DFT results

When Hf3ZrN4 [Pm-3m] is calculated with PET-OMat-S (machine-learned potential), the bulk modulus B is 252 GPa.

When WNbSi4 [P4/mmm] is calculated with PBEsol, the bulk modulus B is 207 GPa.

We ran PBEsol on Na2HgO2 [I4/mmm] and found that its bulk modulus B is 47 GPa.

When InGa3P4 [P-4m2] is calculated with PBEsol, the bulk modulus B is 79 GPa.

We ran PBEsol on delafossite copper gallium oxide (at 5 GPa) and found that its bulk modulus B is 188 GPa. Measurements on CuGaO2 (delafossite, R-3m) at ambient pressure find a bulk modulus of 202 GPa (powder).

When Hg2STe [P-4m2] is calculated with PBEsol, the bulk modulus B is 49 GPa.

We ran PBEsol on YGaN2 [P3m1] (-1.5% biaxial strain in the (11-20) plane) and found that its bulk modulus B is 136 GPa.

When C [Fd-3m] is calculated with GFN1-xTB (tight binding), the bulk modulus B is 530 GPa. Measurements on C (Fd-3m) find a bulk modulus of 443 GPa (diamond, 298 K).

We ran MACE-MPA-0 (machine-learned potential) on Fe3Ag [Pm-3m] and found that its bulk modulus B is 154 GPa.

We ran PBEsol on rhombohedral aluminum carbide (at 15 GPa) and found that its bulk modulus B is 221 GPa. When Al4C3 (R-3m) at ambient pressure is measured, the bulk modulus is 233 GPa.

When ZrV2B6 [R-3m] is calculated with PBEsol, the bulk modulus B is 271 GPa.

We ran PET-OMAD-S (machine-learned potential) on CdZn3O4 [Cm] and found that its bulk modulus B is 129 GPa.

We ran r²SCAN on RuAgRh2 [P3m1] and found that its bulk modulus B is 218 GPa.

We ran SevenNet-0 (machine-learned potential) on ScInN2 [P4/nmm] and found that its bulk modulus B is 180 GPa.

When LuZr2B6 [R-3m] is calculated with PET-OMAD-S (machine-learned potential), the bulk modulus B is 229 GPa.

We ran PET-OMAD-S (machine-learned potential) on RuSe2 [Pa-3] and found that its bulk modulus B is 144 GPa.

When LuNi2Ga2 [I4/mmm] is calculated with PET-OMat-S (machine-learned potential), the bulk modulus B is 111 GPa.

We ran PBEsol on Nb3W [Fm-3m] and found that its bulk modulus B is 216 GPa.

When rocksalt barium sulfide [Fm-3m] (-2% biaxial strain in the (001) plane) is calculated with PBEsol, the bulk modulus B is 54 GPa. In the lab, BaS (Fm-3m) shows a bulk modulus of 55.1 GPa (high-pressure X-ray diffraction).

We ran PET-OMAD-S (machine-learned potential) on GaBP2 [P-4m2] and found that its bulk modulus B is 114 GPa.

We ran PBE+D3(BJ) on orthorhombic silicon disulfide (+2.4% uniaxial strain along [100]) and found that its bulk modulus B is 17 GPa.

We ran PBE+D3(BJ) on GeSiC2 [P-6m2] (-1% uniaxial strain along [1-100]) and found that its bulk modulus B is 91 GPa.

When KYO2 [R-3m] is calculated with LDA, the bulk modulus B is 98 GPa.

When wurtzite zinc oxide [P63mc] (-1% biaxial strain in the (0001) plane) is calculated with PBEsol, the bulk modulus B is 153 GPa. Experiment gives unstrained ZnO (P63mc) a bulk modulus of 139.9 GPa (ultrasonics).